Simulation summary

When CrZrCN (Cm) is calculated with PBEsol, the mean atomic volume is 10.4 A^3/atom. We ran PET-OMat-S (machine-learned potential) on ordered Cd$_{0.5}$Zn$_{0.5}$S (P3m1) (biaxially strained by +1.2% in the (10$\bar{1}$0) plane) and found that its mean atomic volume is 23.4 A^3/atom. Experiment gives PdMnSb (F-43m) a volume of 20.16 Å³/atom (diffraction). When half-Heusler PdMnSb (F-43m) is calculated with r2SCAN, the mean atomic volume is 19.9 A^3/atom. When ordered GaTe$_{0.5}$S$_{0.5}$ (R$\bar{3}$m) is calculated with PET-OMat-S (machine-learned potential), the mean atomic volume is 22.3 A^3/atom. We ran PBE+D3(BJ) on Nb$_{3}$VSe$_{4}$Te$_{4}$ (P3m1) (biaxially strained by +1% in the (10$\bar{1}$0) plane) and found that its mean atomic volume is 22.6 A^3/atom. We ran PET-MAD-S 1.6 (machine-learned potential) on PbSiCSn (P3m1) and found that its mean atomic volume is 22.0 A^3/atom. We ran PBE on Zn$_{2}$Ni$_{3}$O$_{5}$ (R$\bar{3}$m) (FM spin arrangement) and found that its mean atomic volume is 9.7 A^3/atom. We ran EAM (force field) on FePd (Pm-3m) (at 4.5 GPa) (remark: not the ground state) and found that its mean atomic volume is 12.8 A^3/atom.